## chalcopyrite MgSiP$_2$, -3% axial strain in the [110] direction
QSGW results
computed smallest direct gap: 2.374 eV
expt.: unstrained MgSiP2 (chalcopyrite, I-42d): band gap 2.34 eV (UV-vis-NIR transmittance)

## Hf$_2$Ir$_2$Co$_2$GaAl (P$\bar{4}$m2, no. 115), (001) plane strained biaxially by -0.8%
r²SCAN results
mean density of states in a window of roughly ±0.2 eV centred on E$_F$: 0.247 states/eV per atom
spin polarisation near the Fermi level: 98.93 %
highest spin magnetic moment among all atomic sites: 1.241 μB

## TiSn$_3$S$_8$ (R$\bar{3}$m, no. 166)
rVV10 results
computed band gap E$_g$: 0.54 eV

## Ca$_6$Sc$_2$O (Fm$\bar{3}$m, no. 225)
GGA-PBEsol results
E$_{form}$: -0.42 eV/atom

## C6H6INO (P21), at 1.5 GPa
LDA results
remark: doubtful: the cell may not be fully relaxed
electron effective mass m*: 4.95 mₑ

## ZnGa$_2$S$_4$ (P$\bar{3}$m1, no. 164)
rev-vdW-DF2 results
volume per atom: 20.6 Å³ per atom

## CsO$_2$Cl (Cmcm, no. 63)
r²SCAN results
volume per atom: 23.0 Å³ per atom

## Zr$_2$Ta$_2$C$_3$ (C2/m, no. 12)
MACE-MPA-0 (machine-learned potential) results
volume per atom: 13.5 Å³ per atom

## In$_3$Ga$_2$P$_5$ (P4/mmm, no. 123)
r²SCAN results
volume per atom: 20.8 Å³ per atom

## Ti$_2$Mo$_8$AlNi (P$\bar{1}$, no. 2)
HSE06 results
volume per atom: 15.1 Å³ per atom

## YZnSn$_2$ (P4/nmm, no. 129)
PET-OMAD-S (machine-learned potential) results
volume per atom: 22.4 Å³ per atom

## ZrP2O6Cl2 (P-3m1)
SevenNet-0+D3(BJ) (machine-learned potential) results
Hill-averaged shear modulus G$_H$: 27.78 GPa
VRH Young's modulus: 65.89 GPa
C$_{11}$: 134.2 GPa
C$_{12}$: 51.14 GPa
C$_{13}$: 12.64 GPa
C$_{33}$: 21.62 GPa

## CsTaF$_6$ (R$\bar{3}$m, no. 166)
AM05 results
computed band gap E$_g$: 6.59 eV

## Cs$_4$K$_2$SbP (P$\bar{6}$m2, no. 187)
GGA-PBEsol results
E$_{form}$: -0.31 eV/atom

## HgAsP (I2$_1$2$_1$2$_1$, no. 24)
r²SCAN results
computed band gap E$_g$: 0.00 eV

## InLiO$_2$ (P6$_3$/mmc, no. 194)
GGA-PBEsol results
electron effective mass m*: 0.32 mₑ

## cubic antiperovskite Ba$_3$SnO, (001) plane strained biaxially by -1.5%
HSE06 results
computed band gap E$_g$: 0.18 eV

## ZnS (P63mc), +2.25% uniaxial strain along [1-100]
HSE06 results
computed smallest direct gap: 3.309 eV
expt.: unstrained ZnS (sphalerite, F-43m): band gap 3.6 eV

## IrCu$_3$Al$_3$ (R3m, no. 160)
r²SCAN results
crystal density: 8.199 g/cm^3
mean nearest-neighbour distance: 2.571 Å
a: 2.765 Å
lattice parameter c: 42.57 Å
average distance from the Ir site to its 12 nearest neighbors: 2.681 Å

## CeFe₂Mg₃ (P6/mmm)
PET-OMat-S (machine-learned potential) results
highest Γ-point phonon frequency of the simulation cell: 424.6 1/cm

## C8H8BrNO2 (P21), at 4 GPa
HSE06+D3(BJ) results
computed band gap E$_g$: 3.24 eV

## TiPt$_3$Cu$_2$ (Cmmm, no. 65)
rev-vdW-DF2 results
mean density of states in a window of roughly ±0.2 eV centred on E$_F$: 0.391 states/eV per atom

## MnCuZn$_6$ (P4/mmm, no. 123), (001) plane strained biaxially by +1%
GGA-PBEsol results
a: 3.919 Å
lattice parameter c: 6.901 Å
crystal density: 8.001 g/cm^3
mean nearest-neighbour distance: 2.605 Å
distance from zinc to the closest atom in its first coordination shell: 2.599 Å
d$_{max}$ from Zn to its first coordination shell: 2.771 Å

## U$_4$Ir$_4$TlIn (P4/m, no. 83), (001) plane strained biaxially by +2.25%
GGA-PBEsol results
magnetic moment: 0.31 μB per atom

## Fe$_7$Ru (Fm$\bar{3}$m, no. 225)
HSE12s results
volume per atom: 13.6 Å³ per atom

## BaZrPbO$_5$ (C2/c, no. 15)
HSE06 results
computed smallest direct gap: 2.788 eV

## TaCo (Pm-3m), -1% biaxial strain in the (001) plane
GGA-PBEsol results
remark: not the ground state
volume per atom: 14.0 Å³ per atom

## Fr$_3$CsBrCl$_3$ (Amm2, no. 38)
r²SCAN+rVV10 results
E$_{form}$: -2.19 eV/atom

## MoNbRu$_4$Co$_2$ (Pmm2, no. 25)
GGA-PBEsol results
volume per atom: 13.2 Å³ per atom

## Ti$_2$Cu$_3$Ni (Cmmm, no. 65), lattice fixed to that of Ti$_2$Cu$_3$Al
BLYP results
magnetic moment: 0.26 μB per atom

## LaY$_4$Cd$_5$ (P4/mmm, no. 123)
r²SCAN results
volume per atom: 26.9 Å³ per atom

## Co2Pt2Ni3 (R-3m)
EAM (force field) results
K$_0$: 183 GPa